We ran LAK on HfZrO4 (Cmmm) (remark: doubtful: it includes the strain energy of another functional's geometry) and found that its energy relative to the R-3m phase is -58.24 meV per atom.
When Co3Pd (P-6m2) is calculated with EAM (force field), the Hill-averaged shear modulus GH is 56.90 GPa, the E_VRH is 154.2 GPa, the elastic constant C11 is 258.7 GPa, the elastic constant C12 is 157.5 GPa, the elastic constant C13 is 121.4 GPa and the elastic constant C33 is 282.0 GPa.
We ran GGA-PBE on Ta3NbO10 (Pmm2) and found that its lattice parameter a is 3.857 Å, its b lattice parameter is 7.418 Å, its c is 6.234 Å, its density ρ is 7.408 g cm⁻³ and its avg. NN distance rNN is 1.938 Å.
We ran rev-vdW-DF2 on AlBN2 (Aem2) and found that its mean atomic volume is 10.1 Å^3/atom.
When anti-K2NiF4-type OP2Sr4 (+4.5% biaxial strain parallel to (001)) is calculated with PBE+D3, the hole conductivity effective mass (directional harmonic mean) is 0.447 m_0, the E(ε) − E(0) is 34.38 meV per atom and the mean in-plane stress σ∥ (positive = tensile) is 4.192 GPa.
When BiCs2F6Hg (Fm-3m) (under 1 GPa) is calculated with GGA-PBEsol, the lattice parameter a is 9.487 Å, the density ρ is 6.140 g cm⁻³, the avg. NN distance rNN is 2.486 Å, the shortest bond length from Cs to its first coordination sphere is 3.357 Å, the largest Cs–ligand distance in the first coordination shell is 3.357 Å and the relative change in volume ΔV/V0 is -2.512 %.
When BiSbSe4Sn (R3m) is calculated with GGA-PBEsol (remark: doubtful: the gap is so narrow that the bands may be crossed or inverted), the theoretical direct band gap is 0.106 eV.
We ran DFT-LDA on Al2NP (P-4m2) and found that its bulk modulus B0 is 130 GPa.
When ordered Ge0.125Si0.875 (I-42m) (-0.5% biaxial strain parallel to (001)) is calculated with GGA-PBE, the lattice parameter a is 5.481 Å, the c is 11.06 Å, the density ρ is 2.692 g cm⁻³, the avg. NN distance rNN is 2.372 Å, the shortest bond length from Ge to its first coordination sphere is 2.418 Å and the largest Ge–ligand distance in the first coordination shell is 2.418 Å.
We ran DFT-LDA on Br6Cs2Se (Fm-3m) and found that its theoretical energy gap is 1.65 eV.
When zinc-blende Si0.5Ge0.5 is calculated with WC, the mean atomic volume is 21.6 Å^3/atom.
We ran PET-OMAD-S (machine-learned potential) on In3B3P4As2 (Cm) and found that its E_f is 0.12 eV/atom.
When ordered Sn0.5Ge0.5 (P63mc) is calculated with B3PW91, the theoretical direct band gap is 0.417 eV.
When a free-standing 2D crystal of S3Sb2 (in-plane εxx = εyy = +1.6%) is calculated with HSE06@PBE, the theoretical direct band gap is 2.095 eV.
When Al2GaInO6 (P-3m1) is calculated with HSE, the theoretical energy gap is 4.41 eV.
When Cu6InSn (P4/mmm) (cell parameters taken from Ag6InSn) is calculated with DFT-LDA (remark: doubtful), the DOS within ~0.2 eV of EF is 0.411 states/eV per atom.
We ran CHGNet 0.3.0 (machine-learned potential) on AsIn (+2.4% biaxial strain parallel to (111)) and found that its minimum optical phonon frequency ω_min at the Γ point (imaginary modes negative) is 113.6 cm-1.
We ran LDA (VWN) on InPtZn (Imma) and found that its theoretical energy gap is 0.00 eV.
We ran rev-vdW-DF2 on S4TaZr (P2/m) (cell parameters taken from TaPtS4) and found that its DOS within ~0.2 eV of EF is 0.371 states/eV per atom.
We ran r²SCAN on MgSiO3 (Cm) and found that its mean atomic volume is 10.1 Å^3/atom. As measured, MgSiO3 (Pbca) has a volume of 10.42 Å³/atom (diffraction).
We ran GGA-PBEsol on RbAsF6 (R-3) (remark: doubtful) and found that its hole conductivity effective mass (directional harmonic mean) is 8.793 m_0.
We ran PET-OMAD-S+D3(BJ) (machine-learned potential) on GaInO3 (R-3) (+2.4% biaxial strain parallel to (0001)) and found that its mean atomic volume is 11.3 Å^3/atom. Experimentally, unstrained GaInO3 (P63/mmc) has a volume of 11.42 Å³/atom (diffraction).
When CaCH2Se3Cl (C2/m) is calculated with GGA-PBEsol, the density ρ is 3.344 g cm⁻³, the avg. NN distance rNN is 1.829 Å, the lattice parameter a is 11.20 Å, the b lattice parameter is 9.379 Å, the c is 7.672 Å and the lattice parameter β (conventional cell) is 126.4 degrees.
We ran WC on HfO6Pb2Zr (P4/mmm) and found that its theoretical energy gap is 2.28 eV.